Simulation summary

We ran DFT (r2SCAN) on Ba3Pd4Ag2 (C2/m) and found that its volume per atom is 27.0 Å³ per atom. When Rb2LiMoF6 (Fm-3m) is calculated with r2SCAN+U, the volume per atom is 14.5 Å³ per atom. When Rb3SmEr2S6 (C2/m) is calculated with r2SCAN+rVV10, the volume per atom is 26.9 Å³ per atom. When FeTi6S12 (C2/m) is calculated with DFT (r2SCAN), the volume per atom is 18.6 Å³ per atom. When Sc4InSiC2 (P-6m2) is calculated with DFT (r2SCAN), the volume per atom is 17.5 Å³ per atom. We ran DFT (r2SCAN) on Mg2Ti4CN (P-3m1) and found that its volume per atom is 15.0 Å³ per atom. When RbAcZnTe3 (P21/m) is calculated with r2SCAN+rVV10, the volume per atom is 39.6 Å³ per atom. When Sr3Al (Pnma) is calculated with DFT (r2SCAN), the volume per atom is 43.7 Å³ per atom. When YMgCu2 (Amm2) is calculated with DFT (r2SCAN), the volume per atom is 19.3 Å³ per atom. We ran DFT (r2SCAN) on monoclinic KH2PO4 (P21) and found that its volume per atom is 12.1 Å³ per atom. As measured, it has a volume of 12.29 Å³/atom (293 K, diffraction). We ran r2SCAN+U on MnPtSbO6 (Pc) and found that its volume per atom is 11.0 Å³ per atom. When YScCuAl (F-43m) is calculated with DFT (r2SCAN), the volume per atom is 20.6 Å³ per atom.